First-principles data

At the r²SCAN+U level, Ca5Mn4O10 (P-1) shows a volume of 13 A^3/atom.
At the GGA-PBE level, ThOTe (P4/nmm) shows a volume of 22 A^3/atom. In experiments on ThOTe (P4/nmm), the volume is 21.47 Å³/atom (diffraction).
At the GGA-PBE level, LaPt2BeSi (P4/nmm) shows a volume of 18 A^3/atom.
At the r²SCAN+U level, monoclinic ordered MnBr0.5Cl1.5 (P2_1) shows a volume of 24 A^3/atom.
According to r2SCAN meta-GGA, hexagonal MoSi2N4 (P6_3/mmc) has a volume of 10 A^3/atom.
According to r2SCAN meta-GGA, tetragonal ordered Mg1.5Hg0.5Au (P4/mmm) has a volume of 18 A^3/atom.
At the r2SCAN meta-GGA level, SrNi5 (P6/mmm) shows a volume of 14 A^3/atom.
At the GGA-PBE level, VCoB3 (Cmcm) shows a volume of 8 A^3/atom. In the lab, it shows a volume of 7.95 Å³/atom (diffraction).
According to HSE06 hybrid DFT, monoclinic La2CoCrO6 (P2_1/c) has a volume of 11 A^3/atom.
At the r²SCAN+rVV10 level, monoclinic Na6PdI8 (C2/m) shows a volume of 34 A^3/atom.
According to r2SCAN meta-GGA, tetragonal Sr5Br8 (P4/n) has a volume of 35 A^3/atom.
According to r²SCAN+U, tetragonal CrHF2 (I4_1/amd) has a volume of 15 A^3/atom.
According to r2SCAN meta-GGA, Ni2In-type MnCoSi (P6_3/mmc) has a volume of 12 A^3/atom. In experiments on MnCoSi (Pnma), the volume is 12.27 Å³/atom (diffraction).
At the GGA-PBE level, hexagonal MgV2B6 (P6/mmm) shows a volume of 8 A^3/atom.
According to r2SCAN meta-GGA, triclinic CuZnGa4S8 (P1) has a volume of 21 A^3/atom.
At the r²SCAN+rVV10 level, monoclinic CoMnPN3 (Cc) shows a volume of 10 A^3/atom.